DFT results

ZnZr4In5 (P4/mmm), on the lattice of MgZr4In5 by hybrid DFT (HSE06) → calculated band gap 0.00 eV
monoclinic Lu2OS2 (P21/c, monoclinic) by SevenNet-0 (machine-learned potential) → lowest optical phonon at the zone centre (negative if imaginary) 58.66 cm⁻¹
orthorhombic Nb5Pb (Cmmm, orthorhombic) by DFT (PBEsol) → density of states within about 0.2 eV of the Fermi level 0.837 states/eV per atom
orthorhombic HMnOF (Cmc21, orthorhombic) by DFT (r2SCAN) → calculated band gap 2.19 eV
hexagonal GeSe (P63/mmc, hexagonal), under an applied pressure of 2 GPa by SCAN → density of states within about 0.2 eV of the Fermi level 0.165 states/eV per atom, mean Fermi velocity 6.947 10⁵ m/s
orthorhombic W3MoSe6Te2 (Pmm2, orthorhombic), applied [010]–[001] shear of +6.75% by GW (G₀W₀@PBE) → calculated smallest direct gap 1.304 eV
hexagonal Nb2Cu (P63/mmc, hexagonal) by DFT (r2SCAN) → density of states within about 0.2 eV of the Fermi level 0.857 states/eV per atom
orthorhombic Pd3ZnO6 (Cmmm, orthorhombic) by DFT (PBEsol) → volume 10.9 Å³ per atom
rhombohedral LiInO2 (R-3m, rhombohedral) by DFT (LDA) → formation energy -1.87 eV per atom
rhombohedral Ta2CrMn3 (R-3m, rhombohedral), 120° spin configuration by AM05 → largest spin moment on one atom 0.004 μB
tetragonal MnFe2PtNi2 (P4mm, tetragonal) by DFT (PBEsol) (remark: doubtful) → lattice constant a 2.617 Å, lattice constant c 10.46 Å, density 11.11 g/cm³, mean distance to the nearest neighbour 2.504 Å
Li4WO5 (I4) by RPA@r2SCAN → formation energy -2.33 eV per atom
trigonal MnSeTe (P3m1, trigonal) by hybrid DFT (HSE06) → net magnetic moment 1.02 μB per atom
tetragonal SrCaTi2O6 (I-42m, tetragonal) by DFT (PBEsol) (remark: doubtful) → mean electron effective mass 0.82 electron masses
rhombohedral Hg3ZnSe2Te2 (R3m, rhombohedral) by hybrid DFT (HSE06) → calculated band gap 0.00 eV
monoclinic CsHTe (P21/m, monoclinic), under an applied pressure of 0.5 GPa by hybrid DFT (HSE06) → calculated band gap 2.82 eV
phenanthrene (C14H10) by HSE06+D3 → lattice constant a 8.532 Å, lattice constant b 5.928 Å, lattice constant c 9.301 Å, density 1.269 g/cm³, mean distance to the nearest neighbour 1.137 Å, β of the conventional cell 97.54 ° [experimental value: a = 8.458, b = 6.164, c = 9.482 Å (synchrotron powder X-ray diffraction, on the paper's own axes)]
wurtzite MgS (P63mc, hexagonal), B4-type starting model by hybrid DFT (HSE06) → formation energy -1.56 eV per atom [experimental value: MgS (rock salt, Fm-3m): formation enthalpy -346 kJ/mol]
cubic CuIn4AlO8 (F-43m, cubic) by MACE-MPA-0 (machine-learned potential) → volume 12.9 Å³ per atom
triclinic ZnCuMo2O8 (P-1, triclinic), under an applied pressure of 8 GPa by DFT (r2SCAN) → lattice constant a 4.706 Å, lattice constant b 5.553 Å, lattice constant c 6.153 Å, density 5.901 g/cm³, mean distance to the nearest neighbour 1.817 Å, shortest distance from O to its first shell of neighbours 1.749 Å
4H-SnS2, [11-20] axis strained uniaxially by -2% by MACE-MPA-0+D3(BJ) (machine-learned potential) → energy relative to the unstrained cell 3.563 meV/atom, uniaxial stress, positive in tension -2.591 GPa
RhSn2 (Fm-3m) by hybrid DFT (HSE06) → density of states within about 0.2 eV of the Fermi level 0.316 states/eV per atom, mean Fermi velocity 10.20 10⁵ m/s, shear modulus (Hill average) 34.91 GPa, Young's modulus (Hill average) 95.25 GPa, elastic constant C11 168.3 GPa, elastic constant C12 90.94 GPa
tetragonal MnPd2Ni (P4/mmm, tetragonal) by DFT (PBEsol) (remark: not the ground state) → bulk modulus 174 GPa
orthorhombic BeTl2TiTe4 (Fmm2, orthorhombic) by PET-OMat-S (machine-learned potential) → formation energy -0.39 eV per atom